{"compound": "tetragonal WSi2", "space_group": "I4/mmm", "method": "r2SCAN meta-GGA", "average linear thermal expansion coefficient at 300 K [×10⁻⁶ K⁻¹]": 6.4, "mean CLTE, 300 K to 1000 K [×10⁻⁶ K⁻¹]": 7.2, "fully quasi-harmonic thermal expansion coefficient at 300 K [×10⁻⁶ K⁻¹]": 6.6, "Gruneisen constant at 300 K": 1.67, "thermal pressure coefficient at 300 K [MPa/K]": 4.4, "relative volume increase due to zero-point motion [% of volume]": 0.45, "observed": "linear thermal expansion coefficient = 7.9 10⁻⁶/K (273 to 1473 K)"}
{"compound": "CdY2Ge2", "space_group": "P4/mbm", "method": "r2SCAN meta-GGA", "average linear thermal expansion coefficient at 300 K [×10⁻⁶ K⁻¹]": 13.7, "mean CLTE, 300 K to 1000 K [×10⁻⁶ K⁻¹]": 14.0, "fully quasi-harmonic thermal expansion coefficient at 300 K [×10⁻⁶ K⁻¹]": 14.8, "Gruneisen constant at 300 K": 1.80, "thermal pressure coefficient at 300 K [MPa/K]": 3.2, "relative volume increase due to zero-point motion [% of volume]": 0.40}
{"compound": "In2Bi4S9", "space_group": "P-3c1", "method": "r2SCAN+rVV10", "average linear thermal expansion coefficient at 300 K [×10⁻⁶ K⁻¹]": 10.0, "mean CLTE, 300 K to 1000 K [×10⁻⁶ K⁻¹]": 10.5, "fully quasi-harmonic thermal expansion coefficient at 300 K [×10⁻⁶ K⁻¹]": 10.5, "Gruneisen constant at 300 K": 1.41, "thermal pressure coefficient at 300 K [MPa/K]": 2.2, "relative volume increase due to zero-point motion [% of volume]": 0.40}
{"compound": "Nb2B3", "space_group": "Cmcm", "method": "r2SCAN meta-GGA", "average linear thermal expansion coefficient at 300 K [×10⁻⁶ K⁻¹]": 5.5, "mean CLTE, 300 K to 1000 K [×10⁻⁶ K⁻¹]": 7.0, "fully quasi-harmonic thermal expansion coefficient at 300 K [×10⁻⁶ K⁻¹]": 5.6, "Gruneisen constant at 300 K": 1.63, "thermal pressure coefficient at 300 K [MPa/K]": 4.6, "relative volume increase due to zero-point motion [% of volume]": 0.70}
{"compound": "Al16Ru7Sc6", "space_group": "Fm-3m", "method": "r2SCAN meta-GGA", "average linear thermal expansion coefficient at 300 K [×10⁻⁶ K⁻¹]": 9.0, "mean CLTE, 300 K to 1000 K [×10⁻⁶ K⁻¹]": 9.8, "fully quasi-harmonic thermal expansion coefficient at 300 K [×10⁻⁶ K⁻¹]": 9.4, "Gruneisen constant at 300 K": 1.60, "thermal pressure coefficient at 300 K [MPa/K]": 3.7, "relative volume increase due to zero-point motion [% of volume]": 0.50}
{"compound": "Ti5Ge3O", "space_group": "P63/mcm", "method": "r2SCAN meta-GGA", "average linear thermal expansion coefficient at 300 K [×10⁻⁶ K⁻¹]": 10.1, "mean CLTE, 300 K to 1000 K [×10⁻⁶ K⁻¹]": 11.1, "fully quasi-harmonic thermal expansion coefficient at 300 K [×10⁻⁶ K⁻¹]": 10.6, "electronic contribution to the CTE [×10⁻⁶ K⁻¹]": 0.2, "Gruneisen constant at 300 K": 1.80, "thermal pressure coefficient at 300 K [MPa/K]": 4.8}
{"compound": "La3Ta2N6", "space_group": "I4/mmm", "method": "r2SCAN meta-GGA", "average linear thermal expansion coefficient at 300 K [×10⁻⁶ K⁻¹]": 8.1, "mean CLTE, 300 K to 1000 K [×10⁻⁶ K⁻¹]": 8.9, "fully quasi-harmonic thermal expansion coefficient at 300 K [×10⁻⁶ K⁻¹]": 8.6, "Gruneisen constant at 300 K": 1.84, "thermal pressure coefficient at 300 K [MPa/K]": 4.1, "relative volume increase due to zero-point motion [% of volume]": 0.48}
{"compound": "tetragonal MoB", "method": "r2SCAN meta-GGA", "average linear thermal expansion coefficient at 300 K [×10⁻⁶ K⁻¹]": 5.5, "mean CLTE, 300 K to 1000 K [×10⁻⁶ K⁻¹]": 6.7, "fully quasi-harmonic thermal expansion coefficient at 300 K [×10⁻⁶ K⁻¹]": 5.7, "electronic contribution to the CTE [×10⁻⁶ K⁻¹]": 0.1, "Gruneisen constant at 300 K": 1.75, "thermal pressure coefficient at 300 K [MPa/K]": 5.3}
{"compound": "FeB-type TiSi", "space_group": "Pnma", "method": "r2SCAN meta-GGA", "average linear thermal expansion coefficient at 300 K [×10⁻⁶ K⁻¹]": 7.9, "mean CLTE, 300 K to 1000 K [×10⁻⁶ K⁻¹]": 9.1, "fully quasi-harmonic thermal expansion coefficient at 300 K [×10⁻⁶ K⁻¹]": 8.2, "electronic contribution to the CTE [×10⁻⁶ K⁻¹]": 0.1, "Gruneisen constant at 300 K": 1.51, "thermal pressure coefficient at 300 K [MPa/K]": 3.6, "observed": "linear thermal expansion coefficient = 8.8 10⁻⁶/K (293 to 643 K)"}
{"compound": "ordered Zr0.125Ti0.875N", "space_group": "Fm-3m", "method": "r2SCAN meta-GGA", "average linear thermal expansion coefficient at 300 K [×10⁻⁶ K⁻¹]": 8.0, "mean CLTE, 300 K to 1000 K [×10⁻⁶ K⁻¹]": 9.5, "fully quasi-harmonic thermal expansion coefficient at 300 K [×10⁻⁶ K⁻¹]": 8.3, "electronic contribution to the CTE [×10⁻⁶ K⁻¹]": 0.1, "Gruneisen constant at 300 K": 2.07, "thermal pressure coefficient at 300 K [MPa/K]": 6.7}
{"compound": "1T-ZrSe2", "method": "r2SCAN+rVV10", "average linear thermal expansion coefficient at 300 K [×10⁻⁶ K⁻¹]": 14.1, "fully quasi-harmonic thermal expansion coefficient at 300 K [×10⁻⁶ K⁻¹]": 16.0, "Gruneisen constant at 300 K": 0.77, "thermal pressure coefficient at 300 K [MPa/K]": 1.2, "relative volume increase due to zero-point motion [% of volume]": 0.36, "V(300 K) [Å³/atom]": 25.96}
{"compound": "ilmenite-type TiMgO3", "method": "r2SCAN meta-GGA", "average linear thermal expansion coefficient at 300 K [×10⁻⁶ K⁻¹]": 8.2, "mean CLTE, 300 K to 1000 K [×10⁻⁶ K⁻¹]": 9.9, "fully quasi-harmonic thermal expansion coefficient at 300 K [×10⁻⁶ K⁻¹]": 8.4, "Gruneisen constant at 300 K": 1.42, "thermal pressure coefficient at 300 K [MPa/K]": 4.2, "relative volume increase due to zero-point motion [% of volume]": 0.89, "observed": "linear thermal expansion coefficient = 9.2 10⁻⁶/K (313 to 673 K, commercial dielectric ceramic grade)"}
{"compound": "LiNbO3-type TiZnO3", "method": "r2SCAN meta-GGA", "average linear thermal expansion coefficient at 300 K [×10⁻⁶ K⁻¹]": 7.8, "mean CLTE, 300 K to 1000 K [×10⁻⁶ K⁻¹]": 9.1, "fully quasi-harmonic thermal expansion coefficient at 300 K [×10⁻⁶ K⁻¹]": 8.1, "Gruneisen constant at 300 K": 1.40, "thermal pressure coefficient at 300 K [MPa/K]": 4.4, "relative volume increase due to zero-point motion [% of volume]": 0.68}
{"compound": "chalcopyrite CuBSe2", "space_group": "I-42d", "method": "r2SCAN meta-GGA", "average linear thermal expansion coefficient at 300 K [×10⁻⁶ K⁻¹]": 9.5, "mean CLTE, 300 K to 1000 K [×10⁻⁶ K⁻¹]": 10.7, "fully quasi-harmonic thermal expansion coefficient at 300 K [×10⁻⁶ K⁻¹]": 9.9, "Gruneisen constant at 300 K": 1.30, "thermal pressure coefficient at 300 K [MPa/K]": 2.7, "relative volume increase due to zero-point motion [% of volume]": 0.68}
{"compound": "Cu7Mn", "space_group": "Fm-3m", "method": "r2SCAN meta-GGA", "average linear thermal expansion coefficient at 300 K [×10⁻⁶ K⁻¹]": 15.5, "mean CLTE, 300 K to 1000 K [×10⁻⁶ K⁻¹]": 16.2, "fully quasi-harmonic thermal expansion coefficient at 300 K [×10⁻⁶ K⁻¹]": 17.0, "Gruneisen constant at 300 K": 2.04, "thermal pressure coefficient at 300 K [MPa/K]": 6.7, "relative volume increase due to zero-point motion [% of volume]": 0.60}
{"compound": "alpha-Mg3N2", "method": "r2SCAN meta-GGA", "average linear thermal expansion coefficient at 300 K [×10⁻⁶ K⁻¹]": 8.7, "mean CLTE, 300 K to 1000 K [×10⁻⁶ K⁻¹]": 10.8, "fully quasi-harmonic thermal expansion coefficient at 300 K [×10⁻⁶ K⁻¹]": 9.0, "Gruneisen constant at 300 K": 1.21, "thermal pressure coefficient at 300 K [MPa/K]": 3.0, "relative volume increase due to zero-point motion [% of volume]": 1.03, "observed": "Mg3N2 (Ia-3): linear thermal expansion coefficient = 11.4 10⁻⁶/K (film, 100 nm, 300 to 900 K, X-ray diffraction)"}
{"compound": "ordered InAs0.875P0.125", "space_group": "F-43m", "method": "r2SCAN+rVV10", "average linear thermal expansion coefficient at 300 K [×10⁻⁶ K⁻¹]": 5.1, "mean CLTE, 300 K to 1000 K [×10⁻⁶ K⁻¹]": 5.5, "fully quasi-harmonic thermal expansion coefficient at 300 K [×10⁻⁶ K⁻¹]": 5.2, "Gruneisen constant at 300 K": 0.66, "thermal pressure coefficient at 300 K [MPa/K]": 0.92, "relative volume increase due to zero-point motion [% of volume]": 0.31}
{"compound": "ordered CuIn0.5Ga0.5Se2", "space_group": "I-4", "method": "r2SCAN meta-GGA", "average linear thermal expansion coefficient at 300 K [×10⁻⁶ K⁻¹]": 9.4, "mean CLTE, 300 K to 1000 K [×10⁻⁶ K⁻¹]": 9.9, "fully quasi-harmonic thermal expansion coefficient at 300 K [×10⁻⁶ K⁻¹]": 9.9, "Gruneisen constant at 300 K": 1.06, "thermal pressure coefficient at 300 K [MPa/K]": 1.8, "relative volume increase due to zero-point motion [% of volume]": 0.43}
{"compound": "trigonal GeSb2Te4", "method": "r2SCAN+rVV10", "average linear thermal expansion coefficient at 300 K [×10⁻⁶ K⁻¹]": 21.0, "Gruneisen constant at 300 K": 1.53, "thermal pressure coefficient at 300 K [MPa/K]": 2.0, "relative volume increase due to zero-point motion [% of volume]": 0.33, "V(300 K) [Å³/atom]": 31.56, "density at 300 K [g/cm³]": 6.21, "observed": "density = 6.467 g/cm³ (stable, layered, calculated from lattice parameters); GeSb2Te4 (alloy, 21-layer polytype, R-3m): linear thermal expansion coefficient = 16.7 10⁻⁶/K (295 K, synchrotron powder X-ray diffraction)"}
{"compound": "FeB-type MnB", "method": "r2SCAN meta-GGA", "average linear thermal expansion coefficient at 300 K [×10⁻⁶ K⁻¹]": 7.1, "mean CLTE, 300 K to 1000 K [×10⁻⁶ K⁻¹]": 9.0, "fully quasi-harmonic thermal expansion coefficient at 300 K [×10⁻⁶ K⁻¹]": 7.3, "electronic contribution to the CTE [×10⁻⁶ K⁻¹]": 0.1, "Gruneisen constant at 300 K": 1.53, "thermal pressure coefficient at 300 K [MPa/K]": 5.3}
{"compound": "Ba3Si4", "space_group": "P4_2/mnm", "method": "r2SCAN meta-GGA", "average linear thermal expansion coefficient at 300 K [×10⁻⁶ K⁻¹]": 13.0, "fully quasi-harmonic thermal expansion coefficient at 300 K [×10⁻⁶ K⁻¹]": 13.8, "electronic contribution to the CTE [×10⁻⁶ K⁻¹]": -0.3, "Gruneisen constant at 300 K": 1.10, "thermal pressure coefficient at 300 K [MPa/K]": 1.4, "relative volume increase due to zero-point motion [% of volume]": 0.41}
{"compound": "MnMgGe", "space_group": "P4/nmm", "method": "r2SCAN meta-GGA", "average linear thermal expansion coefficient at 300 K [×10⁻⁶ K⁻¹]": 16.4, "mean CLTE, 300 K to 1000 K [×10⁻⁶ K⁻¹]": 17.1, "fully quasi-harmonic thermal expansion coefficient at 300 K [×10⁻⁶ K⁻¹]": 17.7, "electronic contribution to the CTE [×10⁻⁶ K⁻¹]": -0.1, "Gruneisen constant at 300 K": 1.45, "thermal pressure coefficient at 300 K [MPa/K]": 3.2}
{"compound": "GaLaCaO4", "space_group": "Pnma", "method": "r2SCAN meta-GGA", "average linear thermal expansion coefficient at 300 K [×10⁻⁶ K⁻¹]": 6.5, "mean CLTE, 300 K to 1000 K [×10⁻⁶ K⁻¹]": 7.7, "fully quasi-harmonic thermal expansion coefficient at 300 K [×10⁻⁶ K⁻¹]": 6.7, "Gruneisen constant at 300 K": 1.01, "thermal pressure coefficient at 300 K [MPa/K]": 2.2, "relative volume increase due to zero-point motion [% of volume]": 0.62}
{"compound": "Ruddlesden-Popper TiSr2O4", "method": "r2SCAN meta-GGA", "average linear thermal expansion coefficient at 300 K [×10⁻⁶ K⁻¹]": 11.1, "mean CLTE, 300 K to 1000 K [×10⁻⁶ K⁻¹]": 12.3, "fully quasi-harmonic thermal expansion coefficient at 300 K [×10⁻⁶ K⁻¹]": 11.8, "Gruneisen constant at 300 K": 1.80, "thermal pressure coefficient at 300 K [MPa/K]": 4.5, "relative volume increase due to zero-point motion [% of volume]": 0.71, "observed": "linear thermal expansion coefficient = 12.25 10⁻⁶/K (K2NiF4 type, along a, 298 to 1273 K)"}